* rhombohedral ordered Sc₀.₄Ga₀.₂Al₀.₄N [R3m, rhombohedral], in the Sc₂InAl₂N₅ lattice: HSE06 calculated smallest direct gap 2.734 eV
* cubic LiYCu₄ [F4̄3m, cubic]: HSE06 volume 15.5 Å³/atom
* tetragonal Ga₂SbS₄ [I4/m, tetragonal], biaxially strained by +0.8% in the (001) plane: PBEsol energy relative to the unstrained cell 0.544 meV/atom, mean in-plane stress, positive in tension 0.376 GPa
* orthorhombic CuGaSeTe [I2₁2₁2₁, orthorhombic]: LDA (remark: doubtful: the gap is so narrow that the bands may be crossed or inverted) calculated band gap 0.09 eV [measured: CuGaSeTe (I-42d): band gap 1.4 eV (film, optical transmittance and reflectance)]
* Al6Ge5 [R-3c]: r2SCANh calculated smallest direct gap 1.323 eV
* TlNbO4 [P2/c]: SevenNet-0+D3(BJ) (machine-learned potential) bulk modulus 132 GPa
* trigonal LaScCu₂Ga₂ [P3̄m1, trigonal], under 3 GPa pressure: PBEsol calculated band gap 0.00 eV
* rhombohedral FrBiBr₆ [R3̄, rhombohedral], biaxially strained by +1.5% in the (112̄0) plane: PBE0-1/3+SOC calculated band gap 2.49 eV
* triclinic TiAuCl₆ [P1̄, triclinic]: rVV10 (remark: without LO-TO splitting) highest zone-center phonon 356 cm-1
* LaCu2BiO2Se2 [P4mm], +1% biaxial strain in the (100) plane: PBEsol (remark: without LO-TO splitting) highest zone-center phonon 419 cm-1
* scheelite-type ScVO₄: HSE06 calculated smallest direct gap 3.980 eV [measured: ScVO4 (I41/amd): optical gap 3.49 eV (77 K, lowest band of the luminescence excitation spectrum)]
* L10 MnAl, -0.5% uniaxial deformation along [100]: BEEF-vdW density of states within about 0.2 eV of the Fermi level 0.545 states/eV per atom, mean Fermi velocity 4.655 10⁵ m/s, spin polarisation near the Fermi level -40.07 %, largest spin moment on one atom 2.388 μB, energy relative to the unstrained cell 0.166 meV/atom, uniaxial stress, positive in tension -1.054 GPa [measured: unstrained MnAl (τ, P4/mmm): ordered moment 1.94 μB (for Mn)]